BaHf(BO$_3$)$_2$ (R$\bar{3}$, rhombohedral) (temperature: 300) was studied in r²SCAN, where its fractional four-phonon contribution to the inverse lifetime of heat-carrying phonons at 300 K from Boltzmann transport theory at the r2SCAN level equals 34 %.
Within r²SCAN, Cs$_3$Pt$_2$Ge$_2$Br (Cmcm, orthorhombic) is found to have a total magnetic moment per atom of 0.00 Bohr magnetons per atom.
Within r²SCAN, Li$_2$ZnSiTe$_4$ (I$\bar{4}$2m, tetragonal) is found to have an optical dielectric constant of 6.53.
kappa-Ga2O3 (Pna21) was studied in r²SCAN, where its V/N equals 10.2 Å3/atom. In the lab, Ga2O3 (C2/m) shows a volume of 10.44 Å³/atom (273 K, diffraction).